Calculations on CdSb8As in P3m1 (no spin) with r²SCAN+rVV10 yield an energy of formation of 0.04 eV per atom.
Calculations on Ti$_{3}$C$_{2}$N in P6$_{3}$/mmc with r²SCAN yield an energy of formation of -1.26 eV per atom.
With r²SCAN+rVV10 with independent particles and HSE06's gap, where absorption reaches 1 per μm, we obtain for SnC$_{2}$O$_{4}$ (stannous oxalate) in C2/c a photon energy at which absorption reaches 1 per μm of 3.84 eV.
With r²SCAN with independent particles and HSE06's gap, at long wavelengths, we obtain for Sn$_{4}$O(PO$_{4}$)$_{2}$ in I$\bar{4}$ a long-wave birefringence by independent particles of 0.011 and a long-wave refractive index by independent particles of 1.97.
Calculations on Ca$_{2}$Tl$_{5}$N in P$\bar{3}$m1 with r²SCAN+rVV10 yield a volume of 25.4 Å³ per atom.
With HSE06, we obtain for Bi(CO$_{3}$)F in Amm2 a calculated least direct gap of 5.93 eV, a calculated band gap with spin-orbit coupling of 4.70 eV, a density of 5.69 g/cm³ and an energy above competing phases of 8 meV/atom.
Calculations on Tl$_{2}$CuScBr$_{6}$ in Fm$\bar{3}$m with r²SCAN yield an electron mass in the lightest direction of 2.833 mₑ, an electron mass in the heaviest direction of 2.833 mₑ, a density-of-states mass of the electrons of 6.961 mₑ, an electrons' distance to the next band at their edge of 0.19 eV, a hole mass in the lightest direction of 1.627 mₑ and a hole mass in the heaviest direction of 1.627 mₑ.
With r²SCAN, we obtain for YPd2Si2 in I4/mmm a resistivity at 300 K of 14.3 μΩ cm.
With r²SCAN, we obtain for Rh$_{3}$CdIn$_{2}$ in P$\bar{3}$m1 a net moment of 0.00 μB per atom.
Calculations on IrTe2 in P-3m1 with PBE yield a density of 9.76 g/cm³, an energy above competing phases of 30 meV/atom, a cohesive energy of 4.30 eV/atom and a states at Fermi level of 0.65 per eV per atom. Experiment gives it a density of 10.3 g/cm³ (X-ray density).
Calculations on BaSn$_{3}$ in P6$_{3}$/mmc with r²SCAN yield a resistivity at 300 K of 41.4 μΩ cm. When it is measured, the resistivity is 200 μΩ cm (single crystal, 300 K, four-probe).
With r²SCAN, for the best-conducting or the mean polarisation, we obtain for Ti5Ga2C3 in R-3m an energy of the lowest plasmon for the best-conducting or the mean polarisation of 16.77 eV.
Calculations on AlOI (aluminium oxyiodide) in Pca2$_{1}$ (gap: G0W0, wavelength: 230, thickness: 500) with an independent-particle absorption spectrum (r²SCAN+rVV10, shifted to G0W0's gap) yield a Abbe number of 40.6.
With r²SCAN, we obtain for Sn3SeS2 in P31 a net moment of 0.00 μB per atom.
Calculations on ZrCl in P-3m1 with vdW-DF3-opt2 yield an energy of formation of -1.42 eV per atom. When ZrCl (R-3m) is measured, the formation enthalpy is -63 kcal/mol (single crystal, 298.15 K).
Calculations on LiNi$_{2}$Ga$_{3}$ in P$\bar{3}$m1 with PBEsol, quasi-harmonic to first order yield a mean linear thermal expansion at 300 K by PBEsol of 19.1 10⁻⁶/K, a mean Grüneisen parameter at 300 K by PBEsol of 2.22 and a thermal pressure coefficient at 300 K by PBEsol of 6.92 MPa/K.